DFT results

Calculations on hexagonal magnesium telluride (space group #181) with GW (G0W0@LDA) yield a calculated band gap of 2.68 eV. In the lab, MgTe (phase not stated) shows a band gap of 3.5 eV (approximate value).
Calculations on monoclinic W4Se5S3 (space group #8) (biaxial ε_∥ = -1.2%, (100) plane) with PBE+D3(BJ) yield a volume of 18.6 Å³/atom.
Calculations on SrCaHfMnO6 (space group Pmmm) (on the lattice of SrCaTiMnO6) with DFT-PBEsol yield a largest spin moment on one atom of 2.574 μB.
With DFT-PBEsol, we obtain for monoclinic Mg2Zn2STe3 (space group #6) (biaxial ε_∥ = -0.8%, (001) plane) a mean electron mass of 0.13 m_e.
Calculations on hexagonal PdIrGe (space group #194) (16 GPa) with DFT-PBEsol yield a volume of 13.5 Å³/atom.
With PBE+D3(BJ), we obtain for Ru2Se3Te (space group P3m1) a density of states within about 0.2 eV of the Fermi level of 0.797 states/eV per atom.
Calculations on Ag3Cu3N2 (space group P-4m2) (+1.5% uniaxial strain along [110], other dimensions held) with DFT-PBE yield a hole mass (harmonic mean over directions) of 0.285 m_e, an energy relative to the unstrained cell of 1.296 meV/atom and a uniaxial stress, positive in tension of 1.758 GPa.
Calculations on orthorhombic Co2TiAg (space group #25) (at the lattice parameters of Co2NiAg) with DFT-PBEsol yield a calculated band gap of 0.00 eV.
With PET-OMAD-S (machine-learned potential), we obtain for hexagonal carbon dioxide (space group #180) a volume of 8.1 Å³/atom. As measured, CO2 (Pa-3) has a volume of 14.82 Å³/atom (150 K, diffraction).
With DFT-PBE, we obtain for orthorhombic Ca2MnGe3 (space group #58) a lattice constant a of 10.96 Å, a lattice constant b of 11.12 Å and a lattice constant c of 4.282 Å.
Calculations on γ-TiCu (space group #129) with DFT-PBEsol (remark: doubtful: it includes the strain energy of another functional's geometry) yield an energy of formation of -0.14 eV/atom. Experimentally, TiCu (P4/nmm) has a formation enthalpy of -22.2 kJ/mol (powder, calorimetry).
Calculations on rhombohedral zinc metastannate (space group #155) with SCAN (remark: doubtful: it includes the strain energy of another functional's geometry) yield an energy of formation of -1.72 eV/atom.